Calculations on CuAu-ordered In0.5Ga0.5P with DFT (PBEsol) yield a CBM effective mass of 0.08 m_0. When In0.5Ga0.5P (alloy, F-43m) is measured, the electron mass is 0.092 m_e (film, optically detected cyclotron resonance).

Calculations on Tl2OsCl3Br3 in Fmm2, No. 42 (+3.6% biaxial strain in the (001) plane, other dimensions held) with DFT (PBEsol) yield an electronic DOS in a window of about ±0.2 eV centered on the Fermi energy of 0.529 states/eV per atom, a near-E_F spin polarization of -98.28 %, a largest local spin magnetic moment μ_spin of 1.266 Bohr magnetons, a ΔE vs. the undeformed cell of 7.299 meV per atom and a mean biaxial stress (tension positive) of 1.240 GPa.

With DFT (PBE), we obtain for T′-neodymium cuprate (-1% biaxial strain in the (001) plane) a perpendicular strain ε_⊥ along the (001) normal of 0.567 %.

With r2SCAN+rVV10, we obtain for cubic perovskite yttrium orthoaluminate a computed electronic band gap of 3.35 eV.

With HSE06@PBE, we obtain for Sn2OF2 in C2/m, No. 12 a computed E_g (direct) of 3.385 eV.

With DFT (PBEsol), we obtain for NiSi in Pmmn an electronic DOS in a window of about ±0.2 eV centered on the Fermi energy of 0.274 states/eV per atom and a mean Fermi speed of 5.909 10⁵ m/s.

Calculations on sodium chloride (at 4 GPa) with r2SCAN meta-GGA yield an atomic volume of 19.5 Å³/atom. Experiment gives NaCl (Fm-3m) at ambient pressure a volume of 22.43 Å³/atom (298 K, diffraction).

With DFT (PBEsol), we obtain for MgZn3S2Se2 in P3m1 (+2% uniaxial strain along [1-100]) an average transverse strain of -0.603 %.